Formula & Symmetry & System & Method & Remark & Result & measured \\
\hline
Ag₂SrGeCl₆ & R3, rhombohedral & - & HSE06 & - & calculated band gap 4.43 eV & - \\
ordered Hf₀.₅Zr₀.₅MnFeP₂ & C222, orthorhombic & - & MACE-MPA-0 (machine-learned potential) & - & energy of formation -0.88 eV per atom & - \\
CsRb3S2 & P-4m2 & - & LDA & - & mean electron mass 0.32 electron masses & - \\
CrNi₃Zn₂ & P4/mmm, tetragonal & - & AM05 & - & energy of formation -0.16 eV per atom & - \\
lithium iodate & P6₃, hexagonal & - & RS-DDH & - & calculated band gap 6.07 eV & band gap 4.37 eV (room-temperature experimental gap) \\
MgLa₂SiO₆ & I4/m, tetragonal & - & r2SCAN & without LO-TO splitting & top optical phonon 775 cm⁻¹ & - \\
wakefieldite (yttrium orthovanadate) & - & at 1.5 GPa & rev-vdW-DF2 & - & volume 13.2 Å³ per atom & YVO4 (I41/amd) at ambient pressure: volume 13.28 Å³/atom (diffraction) \\
Sc2AlGaN4 & C2/m & -1.2% biaxial strain in the (001) plane & PBEsol & without LO-TO splitting & top optical phonon 674 cm⁻¹ & - \\